DFT results

crystal; symmetry; case; theory; remark; result; experiment
monoclinic MgN6Si3Zn2; Cm; -; r2SCAN+rVV10; -; cell volume per atom 10.5 Å³/atom; -
orthorhombic AlAs2Ga2Sb; Pmn21; (100) surface plane, 6.2 Å slab; HSE06@PBE; -; EA 4.61 eV; -
C40 chromium disilicide; P6222; -; r²SCAN; -; "computed width of the largest electronic gap close to EF 0.519 eV; computed E_gap (HOMO-LUMO) 0.519 eV"; band gap = 0.35 eV (C40, single crystal)
monoclinic AsGa3In2Sb4; Cm; -; LDA; doubtful: the k-points may have missed a band edge, or a crossing of bands; computed E_gap (HOMO-LUMO) 0.044 eV; -
In5PAs4; I-4m2; -; r²SCAN; -; "a-axis length 4.294 angstrom; unit-cell parameter c 30.29 angstrom; mass density 5.379 g cm⁻³; ⟨dNN⟩ 2.622 angstrom; minimum distance between any two atoms 2.583 angstrom"; -
monoclinic Na2PS3; C2/m; neutral Vac_Na defect (site 2 of 2), 36-site supercell, all Δμ = 0 relative to the elemental phases; GGA-PBEsol; -; formation energy 3.11 eV; -
monoclinic AsIn5P4; Cm; neutral Cu_i defect, 30-site supercell, all Δμ = 0 relative to the elemental phases; SevenNet-l3i5 (machine-learned potential); -; formation energy 1.01 eV; -
tetragonal lead monoxide; -; 2D form, number of layers: 2; LDA; -; IP 4.64 eV; -
orthorhombic PtRe2RuSi2; Pmn21; -; SevenNet-0 (machine-learned potential); without LO-TO splitting; highest-frequency Γ mode without LO–TO splitting 379 cm⁻¹; -
AlBNSb; R3m; Zn substituting for Al, 1 in 7; GGA-PBE; -; N(E) within ~0.4 eV of EF 0.123 states/eV per atom; -
Ga5AsSb4; Imm2; -; GGA-PBE; doubtful; "shear modulus (VRH average) 30.47 GPa; E_Hill 75.23 GPa; Voigt-Reuss-Hill Poisson ratio ν_VRH 0.234; estimated Vickers hardness (empirical correlation) 4.601 GPa; longitudinal wave speed cL in a polycrystal 4.082 km/s; transverse acoustic velocity vT in polycrystalline form 2.404 km/s"; -
orthorhombic Hg2S2TeZn; Imm2; -; r²SCAN; -; "a-axis length 4.246 angstrom; lattice parameter b 12.50 angstrom; unit-cell parameter c 6.013 angstrom; mass density 6.851 g cm⁻³; ⟨dNN⟩ 2.465 angstrom; minimum distance between any two atoms 2.325 angstrom"; -
monoclinic AlInO3; Cm; -; SCAN; doubtful: it includes the strain energy of another functional's geometry; formation energy per atom -2.46 eV/atom; -
hexagonal MoN (molybdenum mononitride); P63/mmc; (11-20) surface plane, 4.2 Å slab; GGA-PBEsol; -; surface energy per unit area 2.69 J/m2; -
BaTiO3; Amm2; Cl substituting for O (next to 2 Ti), 5.56% Cl; GGA-PBE; -; "a-axis length 4.307 angstrom; lattice parameter b 5.707 angstrom; unit-cell parameter c 5.718 angstrom; average distance from the dopant site to its 2 nearest neighbors 2.422 angstrom; per-atom volume change ΔV/V0 4.828 %"; -
orthorhombic B2C4Li; Cmmm; -; PBE+D3(BJ); -; N(E) within ~0.4 eV of EF 0.191 states/eV per atom; -
tetragonal GaGeMn; P4/nmm; -; LDA; -; total magnetic moment per atom 0.57 μB per atom; net moment = 0.553 μB/atom (at 4.2 K, from the saturation magnetisation)
orthorhombic As2In3P; C2221; -; GGA-PBEsol; -; formation energy per atom -0.21 eV/atom; -
ZnTe (zinc telluride); -; (110) surface plane, 10.7 Å slab; GGA-PBEsol; -; EA 3.42 eV; ZnTe (cubic, F-43m): electron affinity = 3.53 eV (298 K)
rhombohedral ScAlO3 (scandium orthoaluminate); R3; Ti_Sc defect (site 2 of 2), on 1 of 8 sublattice sites; WC; -; "total magnetic moment per cell 1 Bohr magnetons; largest on-site spin moment 0.723 Bohr magnetons"; -
wurtzite GeSi; P63mc; (11-20) surface plane, slab thickness 3.9 Å, H-passivated; HSE06@PBE; -; IP 5.92 eV; -
HfSTe; P3m1; -; PET-OMAD-S (machine-learned potential); doubtful: it includes the strain energy of another functional's geometry; formation energy per atom -1.21 eV/atom; -
ZrO2 (zirconium oxide); -; slab model of the (100) surface, thickness: approx. 8 Å; PBE0@PBE; -; EA 2.70 eV; -
rhombohedral SSe2Te2Zn5; R3m; (11-20) surface plane, 8.1 Å slab; AM05; -; computed Eg 2.20 eV; -